PdPt5Sn8 [P2/m, No. 10] by PBEsol → heat of formation -0.5 eV/atom
cerium(IV) silicate [I41/amd, No. 141] by HSE06 → heat of formation -3.3 eV/atom [measured: formation enthalpy -1972 kJ/mol, or -3.406 eV/atom (powder, 298 K, oxide melt solution calorimetry)]
VRh2Pt [Ama2] by PET-OMat-S (machine-learned potential) → heat of formation -0.4 eV/atom
MgSc5Cu3Ni3 [Imm2, No. 44] by PET-OMat-S (machine-learned potential) → heat of formation -0.4 eV/atom
Fe6CoPt2Ni [P4mm, No. 99] by PBEsol → heat of formation -0.1 eV/atom
GaB4As5 [Imm2, No. 44] by r2SCAN-L (remark: doubtful: it includes the strain energy of another functional's geometry) → heat of formation 0.0 eV/atom
NaCd2InS4 [Cm, No. 8] by MACE-MPA-0 (machine-learned potential) → heat of formation -0.7 eV/atom
Mo2CoNi2Si4 [P-3m1, No. 164] by optPBE-vdW (remark: doubtful: it includes the strain energy of another functional's geometry) → heat of formation -0.1 eV/atom
HfZrTa4Al2C8 [P1, No. 1] by N12 → heat of formation -0.4 eV/atom
HfZr7Si8 [Cm, No. 8] by optB88-vdW (remark: doubtful: it includes the strain energy of another functional's geometry) → heat of formation -0.9 eV/atom
Al2Nb2C3 [C2/m] by r2SCAN → heat of formation -0.1 eV/atom
Ba2SrAu3O6 [C2/m, No. 12] by MACE-MPA-0 (machine-learned potential) → heat of formation -1.5 eV/atom
Mg8Ru3RhIr2Au2 [Pm, No. 6] by r2SCAN → heat of formation -0.2 eV/atom
PtPd2Al [I4/mcm, No. 140] by r2SCAN+SOC (remark: doubtful: it includes the strain energy of another functional's geometry) → heat of formation -0.7 eV/atom
Y2Zn3 [Cmcm] by r2SCAN → heat of formation -0.4 eV/atom
Eu2Ir3Pt [R-3m, No. 166] by r2SCAN → heat of formation -0.7 eV/atom
TaPt2 [I4/mmm, No. 139] by r2SCAN+SOC (remark: doubtful: it includes the strain energy of another functional's geometry) → heat of formation -0.8 eV/atom
NbCoTe2 [Cmce, No. 64] by HSE06+D3(BJ) (remark: doubtful: it includes the strain energy of another functional's geometry) → heat of formation -0.3 eV/atom
In3P2O8 [I-43d, No. 220] by r2SCAN → heat of formation -2.1 eV/atom
MgLaPd2Ge2 [P-3m1, No. 164] by PBEsol → heat of formation -0.8 eV/atom
Al4S4TeSe [Cm] by r2SCAN+D3(BJ) → heat of formation -1.1 eV/atom
In3Al6B2C [C2/m, No. 12] by r2SCAN → heat of formation 0.1 eV/atom
TaNbCo2 [P21/m, No. 11] by HSE06 (remark: doubtful: it includes the strain energy of another functional's geometry) → heat of formation 0.1 eV/atom
V2AlN [P63/mmc, No. 194] by AM05 (remark: doubtful: it includes the strain energy of another functional's geometry) → heat of formation -1.0 eV/atom